Computed values

Calculations on NaGaBr3 in C2/m with PET-OMat-S (machine-learned potential) (remark: doubtful: it relaxed to a cell whose proportions differ from the given one's by over 8%) yield a formation energy of -1.24 eV per atom.
With PET-MAD-S 1.6 (machine-learned potential), we obtain for Ba2Tl2O5 in Ima2 (+1.2% biaxial strain in the (001) plane) (remark: without LO-TO splitting) an ω_max(Γ) of 611 cm^-1.
With HSE06, we obtain for WNb5C6 in P-6m2 a formation energy of -0.21 eV per atom.
Calculations on BiSb3SeTe5 in Pm with HSE06+D3(BJ) yield a formation energy of -0.19 eV per atom.
With WC, we obtain for GaScIn2N4 in Cmmm a formation energy of -0.58 eV per atom.
With HSE06, we obtain for PdCo8 in I4/mmm (ε_biax = +3% in the (001) plane) (remark: doubtful: it relaxed to a cell whose proportions differ from the given one's by over 8%) a DOS near EF (about ±0.2 eV) of 0.452 states/eV per atom, a spin polarization P close to the Fermi level of -58.38 %, a largest local magnetic moment (spin contribution) of 2.190 μ_B, an E_strain of 15.19 meV atom⁻¹ and an average in-plane stress (tensile positive) of -11.69 GPa.
Calculations on K2PbSe2O8 in R-3m (ε_biax = -2.4% in the (11-20) plane) with PBEsol yield a volume per atom of 14.8 Å³/atom.
Measurements on unstrained Bi2Se2Te (alloy, R-3m) find a band gap of 0.25 eV (ARPES at 10-80 K). Calculations on skippenite (Bi2Se2Te) in R-3m (ε_biax = +1.5% in the (0001) plane) with r²SCAN+D3(BJ) yield a calculated band-gap energy of 0.90 eV.
Calculations on Zr3AlC in Pm-3m (fixed Ti3AlC cell) with r2SCAN yield a DOS near EF (about ±0.2 eV) of 0.299 states/eV per atom.
Calculations on MgYCu4 in F-43m (fixed MgYCo4 cell) with HSE06 yield a calculated band-gap energy of 0.00 eV.
Calculations on TaNi6Ga in P4/mmm with BEEF-vdW yield a formation energy of -0.36 eV per atom.
Calculations on CaAlSi in Cmcm with PET-OMat-S (machine-learned potential) yield a formation energy of -0.33 eV per atom.
Calculations on TaSe2 in R-3m with LDA yield a DOS near EF (about ±0.2 eV) of 0.564 states/eV per atom and an average Fermi velocity of 4.807 10⁵ m/s.
With r2SCAN, we obtain for Ca3Mn2O5 in Immm a unit-cell parameter a of 3.290 Å, a length of lattice vector b of 3.809 Å, a c-axis lattice parameter of 19.77 Å, a crystal density of 4.157 g cm⁻³ and an average nearest-neighbor distance of 2.054 Å.
With PBEsol, we obtain for NaLi2AgHfS4 in P-42m an average ε∞ of 3.950, a n_avg (long-wavelength limit, mean over directions) of 1.987 and a ne − no of 0.198.
Calculations on ZnIr2Sn2 in P-3m1 with MACE-MPA-0 (machine-learned potential) yield a volume per atom of 18.5 Å³/atom.